crystal  symmetry  case  method  remark  calculated band gap [eV]  experiment
ScInGa2N4  P2/m  -  DFT-PBE  -  0.9  -
orthorhombic PtF4 (platinum(IV) fluoride)  Fdd2, #43  -  DFT-HSE06  -  3.2  -
(110)-oriented zincblende Sn0.5Ge0.5 surface  -  d_slab = 4.3 Å, hydrogen termination  DFT-r2SCAN  -  1.8  -
tetragonal ordered CdTe0.5S0.5  P-4m2, #115  -  HSE06@PBE  -  1.3  -
(010)-oriented orthorhombic SnSi2Ge3 surface  Imm2, #44  d_slab = 12.1 Å, hydrogen termination  HSE06@PBE  -  1.2  -
(11-20)-oriented trigonal Hg3SeTe2 surface  P3m1, #156  4.5 Å slab  DFT-HSE06  -  1.9  -
orthorhombic CdHgZnS3  Imm2, #44  -  PBE0@PBE  -  2.4  -
SrSnSe2  R-3m  (11-20) surface, 4.4 Å film  HSE06@PBE  -  2.7  -
TiCu6Al  Pmm2  -  DFT-PBEsol  -  0.0  -
InAl2PAs2  I-4m2  (100) surface, 10.1 Å film  HSE06@PBE  -  1.3  -
(001)-oriented B1 yttrium(III) nitride surface  -  9.8 Å slab  HSE06@PBE  -  1.4  bulk YN (Fm-3m): band gap 1.5 eV
SrI2  Pnma  (001) surface, 4.3 Å film  DFT-PBE  -  3.5  -
(010)-oriented orthorhombic In2AlPAs2 surface  Imm2, #44  12.5 Å slab  HSE06@PBE  -  1.7  -
monoclinic ordered K0.5Rb1.5Pd3Te4  C2, #5  -  DFT-PBE  -  0.5  -
orthorhombic ordered In0.125Ga0.625Al0.25P0.75Sb0.25  Fmm2, #42  -  DFT-HSE06  -  1.4  -
cubic ordered Al0.75In0.25N  Pm-3m, #221  -  DFT-PBEsol  -  1.8  -
monoclinic CaCdC2O6  P21/c, #14  -  DFT-PBE  -  3.6  -
(10-10)-oriented trigonal ordered Sn0.5Si1.5Ge3Pb surface  P31m, #157  18.7 Å slab  HSEsol  -  0.0  -
wurtzite BP  P63mc  (10-10) surface, 13.8 Å film  DFT (LDA)  -  0.4  bulk BP (F-43m): band gap 2.0 eV (298 K)
ε-InSe  P-6m2  sheet, 3 layers  DFT (LDA)  -  0.6  InSe (P-6m2): optical gap 1.9 eV (film, 2 layers, 300 K, photoluminescence)
(100)-oriented tetragonal SrCu2Sb2 surface  P4/nmm, #129  6.8 Å slab  optB88-vdW  -  0.0  bulk SrCu2Sb2 (P4/nmm): band gap 0 eV (a metal, no gap)
Bi2Sb2S3Te3  Cm  (010) surface, 6.2 Å film  DFT-PBE  doubtful: the cell's symmetry or starting geometry may have kept it from a lower structure  0.3  -
(100)-oriented D022 NbPd3 surface  -  7.8 Å slab  DFT-PBEsol  -  0.0  -
monoclinic ordered Mg0.25Cd0.25Zn0.5O  P2/m, #10  -  HSE06@PBE  -  2.2  -